Computed values

formula  space group  system  functional  result  measured
PdSb (palladium antimonide)  P6$_{3}$/mmc, no. 194  wurtzite starting geometry  RPBE  theoretical band gap 0.00 eV  PdSb (B8_1, P63/mmc): band gap = 0 eV (a metal, no gap)
MoGe2  Pnma  -3% biaxial strain in the (001) plane  SevenNet-0 (machine-learned potential)  volume 15.7 Å³/atom  unstrained MoGe2 (Pnma): volume = 15.65 Å³/atom (diffraction)